beta-Ti3Au [Pm-3n]
functional: rev-vdW-DF2
magnetic moment: 0.00 μB per atom

In2 Te3 [Imm2]
functional: r2SCAN+D4
lattice constant a: 4.392 Å
lattice constant b: 13.231 Å
lattice constant c: 6.283 Å

α-CaF2
functional: HSE06+D3
remark: without LO-TO splitting
highest zone-center phonon: 332 cm⁻¹
expt.: highest zone-centre phonon 320 cm⁻¹ (fluorite, Raman spectroscopy)

B1 RbCl
functional: HSE06+D3
Debye temperature: 177 K
expt.: Debye temperature 169 K (from elastic constants at 4.2 K)

AlB2-type MnB2 [P6/mmm]
functional: revPBE+D3
longitudinal speed of sound: 9.39 km/s
transverse speed of sound: 5.74 km/s
Debye temperature: 960 K
expt.: Debye temperature 630 K (calorimetric, low temperature, acoustic modes only convention, low-temperature heat capacity)

Nb2 S11 Tl4 [P-1], based on the r²SCAN-rVV10 crystal structure
functional: an optimally tuned hybrid with spin-orbit coupling
calculated band gap: 1.98 eV

Sm2O3 [C2/m]
functional: HSE06+D3
remark: 4f levels left out
calculated band gap: 5.35 eV
expt.: Sm2O3 (B-form, C2/m): optical gap 5.04 eV (film, 298 K, UV absorption edge)

1T-TiSe2
functional: HSEsol
remark: without LO-TO splitting
highest zone-center phonon: 328 cm⁻¹